Computed values

* Cs4Au6S5 (cesium gold sulfide) [P31m, trigonal], +0.5% uniaxial strain along [0001]: r²SCAN (remark: without LO-TO splitting) highest optical phonon frequency at Γ 350 1/cm
* Sr2HfZrO6 (strontium hafnium zirconium oxide) [Amm2, orthorhombic]: MACE-MPA-0 (machine-learned potential) (remark: without LO-TO splitting) highest optical phonon frequency at Γ 783 1/cm
* In2Al3NAs4 [R3m, rhombohedral]: PET-OMAD-S (machine-learned potential) (remark: without LO-TO splitting) highest optical phonon frequency at Γ 690 1/cm
* Ga5PSb4 [Imm2]: MACE-MPA-0 (machine-learned potential) (remark: without LO-TO splitting) highest optical phonon frequency at Γ 330 1/cm
* HfO2 [P42/nmc], +2% biaxial strain in the (001) plane: vdW-DF-cx (remark: without LO-TO splitting) highest optical phonon frequency at Γ 645 1/cm [experiment: unstrained HfO2 (P21/c): highest zone-centre phonon = 773 cm⁻¹ (Raman scattering)]
* Pb2CGe [Pm, monoclinic]: PET-OMat-S (machine-learned potential) (remark: without LO-TO splitting) highest optical phonon frequency at Γ 820 1/cm
* In3AsSb2 [Imm2], at 2 GPa: GGA-PBEsol (remark: without LO-TO splitting) highest optical phonon frequency at Γ 221 1/cm
* B2 CoFe, at 4.5 GPa: SevenNet-0 (machine-learned potential) (remark: without LO-TO splitting) highest optical phonon frequency at Γ 263 1/cm
* ordered In0.6Ga0.4N [C2/m, monoclinic]: PET-MAD-S 1.6 (machine-learned potential) (remark: without LO-TO splitting) highest optical phonon frequency at Γ 598 1/cm
* Sn2SSe [R-3m], -3% biaxial strain in the (10-10) plane, other dimensions held: PET-OMAD-S (machine-learned potential) (remark: without LO-TO splitting) highest optical phonon frequency at Γ 189 1/cm
* ordered Zr0.25Ti0.75Si [Pmm2, orthorhombic]: PET-OMAD-S (machine-learned potential) (remark: without LO-TO splitting) highest optical phonon frequency at Γ 392 1/cm
* AuO2 (gold oxide) [R-3m, rhombohedral]: rev-vdW-DF2 (remark: without LO-TO splitting) highest optical phonon frequency at Γ 455 1/cm